Simulation summary

1. osmium sesquisilicide (space group #60), -1.5% equibiaxial strain in (001): PBEsol computed direct band gap 0.479 eV; vs expt.: unstrained Os2Si3 (Pbcn): band gap = 2.3 eV (direct, approximate)
2. spinel cadmium indium oxide (space group #227): PBE effective mass of electrons 0.15 mₑ
3. argutite (germanium oxide), -2% strain applied along the [100] axis: PBEsol+D3(BJ) computed direct band gap 1.687 eV; vs expt.: unstrained GeO2 (rutile, P42/mnm): band gap = 4.68 eV
4. zinc-blende InAs (space group F-43m), +2% uniaxial strain along [001], other dimensions held: PBEsol ΔE vs. the undeformed cell 2.681 meV atom⁻¹, uniaxial stress (+ tensile, − compressive) 1.526 GPa
5. In2GaP2As (space group #156), +1% equibiaxial strain in (10-10): PBEsol unit-cell parameter c 10.21 Å, calculated density 4.862 g/cc, mean NN distance 2.499 Å, distance from arsenic to the closest atom in its first coordination shell 2.461 Å, maximum first-shell bond length around arsenic 2.581 Å, strain perpendicular to the (10-10) plane -0.754 %
6. Ti3W3Al2C4 (space group #156): LDA (VWN) near-Fermi-level density of states (DOS, window half-width ≈ 0.4 eV) 0.463 states/eV per atom
7. ordered GaP0.25As0.75 (space group #156), 1.5 GPa: PBE volume 22.5 Å^3/atom
8. ordered GaTe0.5Se0.5 (space group #156): PBE+D3(BJ) ΔEf -0.41 eV atom⁻¹
9. Ti6AlSiC4 (space group #187), +3% equibiaxial strain in (0001): PBEsol volume 12.6 Å^3/atom
10. GaAlPAs (space group Pmm2), +0.5% biaxial strain in the (001) plane: MS2 computed band gap 1.69 eV
11. MnSO4 (space group F-43m), at 1.5 GPa: r2SCAN volume 20.9 Å^3/atom; vs expt.: MnSO4 (Cmcm) at ambient pressure: volume = 12.09 Å³/atom (diffraction)
12. aluminium tantalate (space group #12), +4.5% strain along [010], no Poisson relaxation: PET-MAD-S 1.6 (machine-learned potential) ΔE vs. the undeformed cell 24.37 meV atom⁻¹, uniaxial stress (+ tensile, − compressive) 14.09 GPa
13. Al2NP (space group #164): rVV10 ΔEf -0.38 eV atom⁻¹
14. CaFCl (space group #194), -0.75% strain applied along the [1-100] axis: PET-OMAD-S (machine-learned potential) ΔE vs. the undeformed cell 0.147 meV atom⁻¹, uniaxial stress (+ tensile, − compressive) -0.410 GPa
15. InB3N2As2 (space group P3m1): rev-vdW-DF2 near-Fermi-level density of states (DOS, window half-width ≈ 0.2 eV) 0.149 states/eV per atom
16. GaAlN2 (space group C2/m): r2SCAN lowest Γ-point phonon frequency excluding acoustic modes (imaginary reported as negative) 160.6 1/cm, one-third of the trace of the high-frequency dielectric tensor 5.868, polarization-averaged long-wavelength refractive index 2.422; vs expt.: Al0.5Ga0.5N (alloy, P63mc): electronic permittivity = 4.4 (film, in the basal plane, infrared ellipsometry)